Computed values

| Formula | Space group | Case | Functional | Remark | Highest optical phonon frequency at Γ [cm^-1] | experimental value |
|---|---|---|---|---|---|---|
| α-TeO2 | P41212 | -3% biaxial strain in the (110) plane | r2SCAN+D3(BJ) | without LO-TO splitting | 780 | unstrained TeO2 (alpha-TeO2 tetragonal, P41212): highest zone-centre phonon = 784 cm⁻¹ (single crystal, polarized Raman) |
| ordered In0.25Ga0.25Al0.5Sb | P3m1 | - | r2SCAN | without LO-TO splitting | 324 | - |
| Mn2Fe | C2/c | - | PET-OMat-S (machine-learned potential) | without LO-TO splitting | 288 | - |
| ordered Cd0.25Hg0.75Se0.5S0.25Te0.25 | Cm | - | Stillinger-Weber (force field) | without LO-TO splitting | 330 | - |
| PbSnS2 | Amm2 | - | rVV10 | without LO-TO splitting | 239 | - |
| CaAu2Al | P6_3/mmc | - | HSE06 | without LO-TO splitting | 261 | - |
| CuAlSnSe4 | I-4 | under biaxial strain of +2% in the (001) plane | PET-OMAD-S (machine-learned potential) | without LO-TO splitting | 334 | - |
| BaZnO2 (barium zincate) | Cmcm | - | PBEsol | without LO-TO splitting | 633 | - |
| CuSn2GaO4 | C2/m | uniaxially strained by +1% along [001] | HSE06 | without LO-TO splitting | 649 | - |
| Sn7S5Se2 | R-3m | on the lattice of Pb7S5Se2 | PBEsol | without LO-TO splitting | 204 | - |
| InGaAl4N3P3 | Cm | -1.5% uniaxial strain along [100] | PBEsol | without LO-TO splitting | 698 | - |
| rock-salt TiC | Fm-3m | +0.5% uniaxial strain along [110] | PBEsol | without LO-TO splitting | 543 | - |
| Be5Ti | P6/mmm | - | PET-OMAD-S (machine-learned potential) | without LO-TO splitting | 763 | - |
| PbSiGe6 | I-4 | - | PBEsol | without LO-TO splitting | 353 | - |
| L12 Fe3Ge | - | - | r2SCAN | without LO-TO splitting | 299 | - |
| InGaAl4P2As4 | Cm | - | PBEsol | without LO-TO splitting | 430 | - |
| Ga2AlP2N | Imm2 | - | MACE-MPA-0 (machine-learned potential) | without LO-TO splitting | 466 | - |
| ZrMoS4 | Pm | +1.5% biaxial strain in the (001) plane | GFN1-xTB (tight binding) | doubtful: it relaxed to a cell whose proportions differ from the given one's by over 8%; without LO-TO splitting | 334 | - |
| YFI2 | P6_3/mmc | biaxially strained by +3% in the (11-20) plane, cell otherwise fixed | r2SCAN+D3(BJ) | without LO-TO splitting | 296 | - |
| BeGaAlSe4 | I-4 | under biaxial strain of -1.6% in the (001) plane | PET-OMAD-S (machine-learned potential) | without LO-TO splitting | 492 | - |
| TiTaGe2 | Pmmm | - | PET-OMat-S (machine-learned potential) | without LO-TO splitting | 302 | - |
| spinel zinc gallate | - | - | PBEsol | without LO-TO splitting | 682 | highest zone-centre phonon = 706 cm⁻¹ (powder, Raman) |
| AlTaO4 | I41md | - | r2SCAN | without LO-TO splitting | 891 | - |
| In4GeSb2Te | I-42m | - | PET-MAD-S 1.6+D3(BJ) (machine-learned potential) | without LO-TO splitting | 231 | - |